{"formula": "Ta-Ga compound Ta3Ga", "sg": "Pm-3n", "xc": "r2SCAN", "average volume per atom [A^3/atom]": 17.2}
{"formula": "iridium oxide IrO2", "sg": "P42/mnm", "case": "pressurized to 2 GPa", "xc": "vdW-DF2", "average volume per atom [A^3/atom]": 11.5, "observed": "IrO2 (P42/mnm) at ambient pressure: volume = 10.68 Å³/atom (diffraction)"}